Calculated properties

PBEsol gives monoclinic HfSi5Ge6 (space group C2) a theoretical smallest direct gap of 0.457 eV.
SCAN gives rhombohedral TiSiC2 (space group R3m) (remark: doubtful: it includes the strain energy of another functional's geometry) a formation energy of -0.2 eV/atom.
PET-OMAD-S (machine-learned potential) predicts that WNbSi4 (space group Cmme) has a bulk modulus of 185 GPa.
SCAN predicts that tetragonal Li2BaTa2O7 (space group I4/mmm) (+1.5% uniaxial deformation along [110], cell otherwise fixed) has a hole mass (harmonic mean over directions) of 1.475 m_e.
PBE gives trigonal LiAgAl2Si2 (space group P-3m1) a volume of 18 Å³/atom.
MACE-MPA-0 (machine-learned potential) predicts that Ti2O3 (space group R3m) has a volume of 11 Å³/atom. Experimentally, Ti2O3 (R-3c) has a volume of 10.53 Å³/atom (diffraction).
PBEsol gives cubic Mo4InSe8 (space group F-43m) a volume of 21 Å³/atom.
PBEsol gives Sn2SrCaTi4O12 (space group I4/mmm) (remark: doubtful: it includes the strain energy of another functional's geometry) a formation energy of -3.0 eV/atom.
SCAN predicts that rhombohedral antimony (-2% isotropic strain within the (0001) plane) has a mean Fermi velocity of 6.507 10⁵ m/s, an energy relative to the unstrained cell of 7.939 meV/atom and a mean in-plane stress, positive in tension of -1.883 GPa.
PBEsol predicts that tetragonal Sr2TiSnO6 (space group P4/mmm) (at a pressure of 6 GPa) has a lattice constant a of 5.562 Å, a lattice constant c of 3.949 Å, a density of 5.950 g/cm³, a mean distance to the nearest neighbour of 2.107 Å, a shortest distance from Sn to its first shell of neighbours of 1.975 Å and a longest distance from Sn to its first shell of neighbours of 2.017 Å.
PBE predicts that tetragonal Sn2GeC (space group P-4m2) (at a pressure of 4 GPa) has a change in volume of -4.997 %.
PBEsol gives an ultrathin sheet of Hf2VS6 a work function of 5.9 eV.
PBEsol gives tetragonal RbCdSb (space group P4/nmm) (lattice parameters set to KCdSb values) a mean distance to the nearest neighbour of 3.142 Å and a mean distance from the Rb site to its 9 nearest neighbours of 3.638 Å.
PBE predicts that Al3BSb2As2 (space group Pmm2) has a bulk modulus of 65 GPa.
PET-OMAD-S (machine-learned potential) gives tetragonal Hf2Rh3Zn3 (space group P4mm) (remark: without LO-TO splitting) a highest zone-center phonon of 220 cm-1.
MACE-MPA-0 (machine-learned potential) gives monoclinic SnCd3Se2Te2 (space group C2/m) a formation energy of -0.4 eV/atom.
LDA gives trigonal Ge2Sc2Se5 (space group P-3m1) a theoretical smallest direct gap of 0.712 eV.
LDA gives orthorhombic BaCaZr2O6 (space group Amm2) (remark: doubtful) a hole mass (harmonic mean over directions) of 1.797 m_e.
PBEsol predicts that trigonal InGaNSb (space group P3m1) has a lattice constant a of 3.869 Å, a lattice constant c of 6.600 Å, a density of 6.218 g/cm³ and a mean distance to the nearest neighbour of 2.183 Å.
PBEsol gives LaScSn (space group I4/mmm) a theoretical band gap of 0.0 eV.
PET-OMat-S (machine-learned potential) predicts that trigonal TaZr5C4Si2 (space group P-3m1) has a shear modulus (Hill average) of 106.8 GPa, a Young's modulus (Hill average) of 265.3 GPa, an elastic constant C11 of 308.9 GPa, an elastic constant C12 of 93.49 GPa, an elastic constant C13 of 113.2 GPa and an elastic constant C33 of 284.2 GPa.
LDA gives monoclinic ordered Sc0.5In0.5N (space group C2/m) a volume of 12 Å³/atom.
PBEsol predicts that C15 ZrZn2 (space group Fd-3m) has a density of states within about 0.2 eV of the Fermi level of 1.268 states/eV per atom and a melting point of 1393 K. In experiments on it, the melting point is 1453 K (quoted from phase-diagram compilations).
PBEsol predicts that cubic AgS (space group F-43m) has an elastic constant C44 of 8.67 GPa, a Poisson's ratio (Hill average) of 0.468, a longitudinal speed of sound in a polycrystal of 3.845 km/s, a transverse speed of sound in a polycrystal of 0.940 km/s and an elastic Debye temperature of 114.5 K.
HSE06 predicts that α-tin selenide ([001]–[100] shear strain: +1.5%) has a theoretical smallest direct gap of 1.147 eV. Measurements on unstrained SnSe (orthorhombic, Pnma) find a smallest direct gap of 1.2 eV (300 K).
rev-vdW-DF2 gives monoclinic ordered In2S1.5Te1.5 (space group C2/m) a theoretical band gap of 0.0 eV.
LDA gives Ge2SiN4 (space group P21/m) (+2.4% biaxial strain in the (001) plane, other dimensions held) a mean distance to the nearest neighbour of 1.793 Å, a shortest distance from Ge to its first shell of neighbours of 1.842 Å and a longest distance from Ge to its first shell of neighbours of 1.871 Å.
r2SCAN predicts that rhombohedral ordered GaP0.5Sb0.5 (space group R3m) (-2% isotropic strain within the (0001) plane) has a strain normal to the (0001) plane of 0.888 %.
PBEsol gives tetragonal Hg3S2Se (space group I-4m2) a bulk modulus of 57 GPa.
r2SCAN predicts that cubic perovskite lead metastannate (remark: doubtful) has a theoretical band gap of 2.2 eV. When PbSnO3 (Fd-3m) is measured, the band gap is 2.8 eV (powder, UV-vis diffuse reflectance).
PBEsol0 predicts that sulvanite-type copper tantalum sulfide has a theoretical smallest direct gap of 3.993 eV.
PBE+U gives orthorhombic Pb2HfTiS6 (space group Pmm2) (remark: doubtful) an electron effective mass of 0.56 m_e.